DFT results

| compound | symmetry | case | expt. | theory | remark | result |
|---|---|---|---|---|---|---|
| 1T-vanadium diselenide | - | -0.8% isotropic strain within the (0001) plane | - | PBEsol+DMFT | - | largest screened d-shell local moment in the paramagnetic phase 0.594 μ_B; instantaneous d-shell moment (maximum over sites) 1.920 μ_B; mass enhancement factor 1.578 |
| manganese disilicide (MnSi2) | No. 123 | - | - | r2SCAN | - | lowest optical phonon frequency at Γ (imaginary shown as negative) 196.2 1/cm |
| chalcopyrite zinc silicon nitride | - | pressurized to 1.5 GPa | - | TASK | - | calculated lowest direct bandgap 4.550 eV |
| ordered Sn0.125Ge0.75Si0.125 | No. 82 | +2% isotropic strain within the (001) plane | - | SevenNet-0 (machine-learned potential) | - | average volume per atom 25.0 Å³/atom |
| LaIn2AuO6 | No. 2 | - | - | r2SCAN | - | lowest optical phonon frequency at Γ (imaginary shown as negative) 91.09 1/cm; average ε∞ 4.998; mean long-wavelength refractive index 2.236 |
| Cd2ZnSe3 | Imm2 | - | - | PBEsol | without LO-TO splitting | ω_max(Γ) 214 1/cm |
| BaIn2S2Se2 | No. 66 | - | - | PBEsol | - | transverse sound velocity vt of the polycrystalline aggregate 1.858 km s⁻¹; Debye temperature from elastic constants 200.3 K |
| In6TeS12 | No. 148 | - | - | PBEsol | - | calculated energy band gap 0.00 eV |
| frohbergite (iron ditelluride) | - | pressurized to 3 GPa | - | PET-OMAD-S (machine-learned potential) | - | arithmetic mean of the Voigt and Reuss shear moduli 70.70 GPa; polycrystalline Young's modulus (Hill) 176.5 GPa; Poisson's ratio (Voigt–Reuss–Hill average) 0.248; polycrystalline longitudinal elastic wave velocity vl 4.957 km s⁻¹; transverse sound velocity vt of the polycrystalline aggregate 2.869 km s⁻¹; Debye temperature from elastic constants 349.0 K |
| BaLaAg2Sb2 | No. 164 | in the BaLaPd2Sb2 lattice | - | WC | - | density of states N(E) averaged over approximately EF ± 0.2 eV 0.562 states/eV per atom |
| W3Co | No. 223 | - | - | r2SCAN+rVV10 | - | E_form 0.19 eV atom⁻¹ |
| Ba2ZnF6 | No. 164 | - | - | HSE06+BSE | - | binding energy of the first direct exciton 1.729 eV; refractive index at 589 nm including excitonic effects 1.657 |
| SrCu3S4 | No. 65 | - | - | LDA+U | - | calculated energy band gap 0.00 eV |
| wurtzite aluminum antimonide | No. 186 | +1.5% isotropic strain within the (0001) plane | unstrained AlSb (F-43m): volume 28.86 Å³/atom (diffraction) | PBEsol+D3 | - | average volume per atom 29.4 Å³/atom |
| ordered Sn0.4Si0.4Ge0.2 | No. 160 | uniaxial strain ∥ [0001]: -0.8% | - | optB88-vdW | - | average volume per atom 27.2 Å³/atom |
| hexagonal zinc telluride | No. 186 | +2.4% isotropic strain within the (10-10) plane | ZnTe (P63mc): band gap 2.3 eV (nanostructure, micro-photoluminescence of single nanowires at room temperature) | vdW-DF3-opt1 | - | calculated energy band gap 0.88 eV |